Simulation summary

AlB2-type MgB2 [P6/mmm], -1.5% [11-20] uniaxial strain by PBEsol → cell length c 3.511 angstrom, mass per unit volume 2.710 g/cm3, average nearest-neighbor distance 1.995 angstrom, shortest B–neighbor distance in the first coordination shell 1.755 angstrom, first-shell B bond distance (max.) 1.760 angstrom, mean lateral strain ε_lat 0.211 % [observed: unstrained MgB2 (hexagonal, P6/mmm): a = 3.086, c = 3.522 Å, density = 2.63 g/cm³ (theoretical density)]
cubic Mg2Sb [Fm-3m] by PET-MAD-S 1.6 (machine-learned potential) → single-crystal elastic constant C11 42.93 GPa, single-crystal elastic constant C12 39.33 GPa, single-crystal elastic constant C44 -5.09 GPa
trigonal PdAuGaSb [P3m1] by PET-OMAD-S (machine-learned potential) → Voigt–Reuss–Hill shear modulus 23.47 GPa, polycrystalline Young's modulus (Hill) 65.59 GPa, single-crystal elastic constant C11 123.1 GPa, single-crystal elastic constant C12 94.79 GPa, single-crystal elastic constant C13 90.02 GPa, single-crystal elastic constant C33 171.2 GPa
B1 CsF by r2SCAN → average volume per atom 27.2 Å^3/atom [observed: volume = 27.11 Å³/atom (diffraction)]
D022 NbPd3 [I4/mmm], +3.6% shear deformation between [001] and [110] by PBEsol → DOS near E_F (about ±0.2 eV) 0.463 states/eV per atom, average band velocity magnitude at E_F 4.588 10⁵ m/s, energy relative to the unstrained structure 7.437 meV per atom, shearing stress (τ) 4.432 GPa
Nb2Si2CN [P4mm] by r2SCAN → enthalpy of formation -0.29 eV atom⁻¹
cubic HfRh3 [Pm-3m] by r2SCAN → average volume per atom 15.0 Å^3/atom [observed: volume = 14.96 Å³/atom (diffraction)]
cubic SrF2 [Fm-3m] by PBEsol+D3 → lowest optical phonon frequency at Γ (imaginary shown as negative) 226.5 cm-1